DFT results

trigonal SrRuFeO6 (P312), manganese substituting for iron, 1 in 6 by r²SCAN => a 5.014 Å, unit cell dimension c 5.421 Å, mean distance between the dopant and its 6 nearest neighbours 1.891 Å, ΔV/V (per-atom volumes) 0.058 %
orthorhombic SrMgSn (Pnma), (010) face, 7.3 Å film by GGA-PBEsol => surface energy per unit area 0.84 J/m2
trigonal InGa4AlN3As3 (P3) by PET-OMAD-S (machine-learned potential) => bulk elastic modulus 96 GPa
2H delafossite copper aluminum oxide, scandium substituting for copper, 1 in 8 by DFT-LDA (remark: doubtful: it includes the strain energy of another functional's geometry) => ΔE_sub -1.12 eV
rhombohedral Ti2W5 (R-3m), tantalum substituting for tungsten (next to 6 Ti and 8 W), 5% Ta by r²SCAN+SOC => N(E) within ~0.4 eV of E_F 0.832 states/eV per atom
rhombohedral LaScBi2O6 (R3), nitrogen substituting for oxygen (site 2 of 2), 1 in 24 by r²SCAN+D3(BJ) (remark: doubtful: it includes the strain energy of another functional's geometry) => ΔE_sub 4.52 eV
tetragonal V3Cr5 (P4/mmm), (110) face, 10.1 Å film by r²SCAN+rVV10 => surface energy per unit area 3.63 J/m2
SrMgPt2Sn (I-4m2), (100) surface, 8.7 Å film by GGA-PBEsol => N(E) within ~0.2 eV of E_F 0.510 states/eV per atom
monoclinic Cu2Ge3O8 (C2/m), (100) face, 9.6 Å film by r²SCAN+D3(BJ)-ATM (remark: not the ground state) => total magnetic moment per atom 0.15 Bohr magnetons per atom
rhombohedral CaZrP2 (R-3m) by r²SCAN => N(E) within ~0.4 eV of E_F 0.130 states/eV per atom
trigonal Sc3Rh2PdGa3 (P31m), neutral gallium vacancy, 27-atom cell by r²SCAN => N(E) within ~0.4 eV of E_F 0.604 states/eV per atom
hexagonal ordered ScTe0.5Se0.5 (P-6m2), neutral interstitial carbon atom, 48-atom cell by r²SCAN+rVV10 => N(E) within ~0.4 eV of E_F 0.624 states/eV per atom
trigonal Ta2TiSiC4 (P3m1), tungsten substituting for tantalum (site 1 of 2), 1 in 8 by r²SCAN+SOC => N(E) within ~0.4 eV of E_F 0.392 states/eV per atom
W2S3Te, Se substituting for S (site 2 of 3) in a sheet, 16.7% Se by HSE (remark: doubtful) => VBM depth below vacuum 6.26 eV
monoclinic pentavanadium octasulfide (C2/m) by optB88-vdW => N(E) within ~0.4 eV of E_F 0.676 states/eV per atom, spin polarisation in the vicinity of the Fermi level 17.88 %, maximum site-projected spin moment 1.448 μ_B; vs lab value: ordered moment = 1.5 μB (for V, neutron diffraction)
La2BiO2 (I4/mmm), Sc substituting for La, 1 in 10 by r²SCAN => N(E) within ~0.4 eV of E_F 0.166 states/eV per atom
tetragonal Rb2SiH5F (I4mm), neutral hydrogen vacancy (site 1 of 2), 36-atom cell, from the pure elements by AM05 (remark: doubtful: it includes the strain energy of another functional's geometry) => formation energy 1.46 eV
cubic TiCoNiAl (F-43m), platinum substituting for cobalt, 1 in 8 by r²SCAN (remark: doubtful: the cells may be in different spin or electronic states, so their differences needn't come from the stated change) => a 5.884 Å, mean distance between the dopant and its 8 nearest neighbours 2.606 Å, ΔV/V (per-atom volumes) 3.786 %
monoclinic CsAgS3 (C2/c), (010) face, 12.9 Å film by SCAN+rVV10 => calculated direct band gap 1.994 eV
cubic Mn4Co8Sn3Pb (Pm-3m) by GGA-PBEsol => V/N 13.0 Å³ per atom
delafossite silver indium oxide (R-3m) by GGA-PBEsol => calculated max. energy gap near E_F 0.258 eV, calculated electronic gap between occupied and empty levels 0.258 eV; vs lab value: band gap = 2.1 eV (3-layer polytype, powder, diffuse reflectance)
hexagonal ZrAuCu (P-6m2), (11-20) face, 13.4 Å film by EAM (force field) => surface energy per unit area 1.34 J/m2
Sr8Sn4PO15 (Cmm2) by HSE => calculated max. energy gap near E_F 1.112 eV, calculated electronic gap between occupied and empty levels 0.691 eV, maximum site-projected spin moment 0.368 μ_B
orthorhombic KCuS (Pnma), cadmium substituting for copper, 1 in 8 by DFT-LDA (remark: doubtful: it includes the strain energy of another functional's geometry) => ΔE_sub 1.16 eV
CoPtSe4 (P1) by r²SCAN+rVV10 => ΔH_f -0.38 eV/atom
rhombohedral Au3InSnBi (R3), neutral tin vacancy, 24-atom cell, from the pure elements by r²SCAN (remark: doubtful: it includes the strain energy of another functional's geometry) => formation energy 0.55 eV
Sc2FeZnB (C2/m) by SevenNet-l3i5 (machine-learned potential) => V/N 16.2 Å³ per atom
monoclinic MgSn2HgTe4 (P2/m), neutral interstitial lithium atom, 32-atom cell, from the pure elements by SCAN (remark: doubtful: it includes the strain energy of another functional's geometry) => formation energy -0.98 eV
orthorhombic Ca3La3Sn4 (Amm2), yttrium substituting for lanthanum (site 1 of 2), 1 in 9 by BEEF-vdW => N(E) within ~0.4 eV of E_F 0.658 states/eV per atom
rhombohedral lanthanum yttrium oxide (R-3), (10-11) face, 9.8 Å film by HSE => calculated direct band gap 4.087 eV
orthorhombic magnesium silicon nitride (Pna21), palladium substituting for silicon, 1 in 8 by PBEsol+DMFT => largest screened d-shell local moment in the paramagnetic phase 0.602 μ_B, largest instantaneous d-shell magnetic moment 1.185 μ_B
Nb2SC MAX phase (P63/mmc), neutral N interstitial, 32-atom cell by GGA-PBEsol => N(E) within ~0.4 eV of E_F 0.453 states/eV per atom